First-principles data

Within r2SCAN, HfRhPtAu (Pmmm) is found to have a computed band gap of 0.00 eV.
Within HSE12s, CN₂OZr₄ (P2/m) is found to have a density of states within about 0.2 eV of the Fermi level of 0.251 states/eV per atom.
Within HSE06, In₄IrNi (P4/mmm) is found to have a density of states within about 0.2 eV of the Fermi level of 0.393 states/eV per atom.
GaMnSi (I4/mmm) was studied in SevenNet-0 (machine-learned potential), where its volume equals 13.6 Å³ per atom.
Within r2SCAN, ordered Cd₀.₂Mg₀.₄Zn₀.₄S₀.₂Te₀.₈ (Cm) is found to have a volume of 29.7 Å³ per atom.
O₈SnSrV₂ (P3̄m1) ((112̄0) biaxial strain, ε_∥ = -4.5%, ε_⊥ = 0) was studied in HSE06+BSE, where its binding energy of the lowest direct exciton equals 1.716 eV, its energy of the lowest bright exciton equals 3.951 eV and its refractive index at 589 nm with excitons equals 1.978.
Y2In2GaN5 (R-3m) (-1.5% biaxial strain in the (10-10) plane) was studied in CHGNet 0.3.0 (machine-learned potential) (remark: without LO-TO splitting), where its highest zone-center phonon equals 539 cm⁻¹.
Within PBEsol, N₂SiZn (R3m) (P = 6 GPa) is found to have a volume of 10.1 Å³ per atom.
Within PET-OMAD-S (machine-learned potential), AgInTe₂ (R3̄m) is found to have a shear modulus (Hill average) of 20.31 GPa, a Young's modulus (Hill average) of 54.29 GPa, an elastic constant C11 of 81.74 GPa, an elastic constant C12 of 38.04 GPa, an elastic constant C13 of 47.13 GPa and an elastic constant C33 of 69.78 GPa.
Within r2SCAN, F₄RbY (P4/mmm) is found to have a formation energy of -4.00 eV per atom.
Cu3Au-type Pd₃Sn (+3.6% (001) biaxial strain) was studied in r2SCAN, where its computed band gap equals 0.00 eV.
F₆PbZn (R3̄) was studied in G0W0+BSE, where its binding energy of the lowest direct exciton equals 1.005 eV and its refractive index at 589 nm with excitons equals 1.585.
Hg₂S₃Te₃Zn₄ (P3m1) was studied in SG4 (remark: without LO-TO splitting), where its highest zone-center phonon equals 319 cm⁻¹.
Within r2SCAN, delafossite CoO₂Pd (remark: doubtful: two programs disagree under PBEsol) is found to have a Drude plasma energy (along c) of 0.266 eV and a resistivity times mean free path, ρλ (along c) of 4640 10⁻¹⁶ Ω m². As measured, it has a plasma energy of 0.285 eV (single crystal, along c, 295 K, polarized reflectance).
Within HSE06, Ge₂MgSr₃ (Pn3̄m) is found to have a computed band gap of 0.00 eV.
Within r2SCAN, LaO₃Sc (R3̄) is found to have a volume of 14.4 Å³ per atom. As measured, LaO3Sc (Pnma) has a volume of 13.31 Å³/atom (diffraction).
AgAu₂Ni₂Sn (Imm2) was studied in rMS-RPBEl, where its volume equals 16.3 Å³ per atom.
Au₃Cl₄Cu (I4̄2m) was studied in PET-OMat-S (machine-learned potential) (remark: without LO-TO splitting), where its highest zone-center phonon equals 218 cm⁻¹.
Within r2SCAN, MgSe (P4₂/mnm) (remark: without LO-TO splitting) is found to have a highest zone-center phonon of 316 cm⁻¹.
1T-HfS₂ (uniaxial strain ε = +1% along [11̄00]) was studied in PBEsol on HSE06 bands with spin–orbit coupling, where its electron mobility at 300 K (mean over directions) equals 27.16 cm²/(V s), its electron mobility at 300 K (along the stress) equals 25.87 cm²/(V s), its electron mobility at 300 K (across the stress, on average) equals 27.81 cm²/(V s), its hole mobility at 300 K (mean over directions) equals 21.48 cm²/(V s), its hole mobility at 300 K (along the stress) equals 8.959 cm²/(V s) and its hole mobility at 300 K (across the stress, on average) equals 27.74 cm²/(V s).
ordered MgS₀.₅Se₀.₅ (R3̄m) (-2% (0001) biaxial strain) was studied in MACE-MPA-0 (machine-learned potential), where its volume equals 18.7 Å³ per atom.
Within LDA, rock-salt CTi (Fm3̄m) (uniaxial strain ε = -0.75% along [001]) is found to have a density of states within about 0.2 eV of the Fermi level of 0.144 states/eV per atom, an energy relative to the unstrained cell of 0.940 meV/atom and a uniaxial stress, positive in tension of -4.266 GPa.
Within r2SCAN, ordered Mg₀.₄Cd₀.₆S₀.₈Se₀.₂ (Imm2) is found to have a longest distance from Se to its first shell of neighbours of 2.634 Å.
Within r2SCAN+D3(BJ)-ATM, As₂S₂Se₂Sr (P1) is found to have a mean electronic relative permittivity of 6.668 and a long-wavelength refractive index (mean over directions) of 2.582.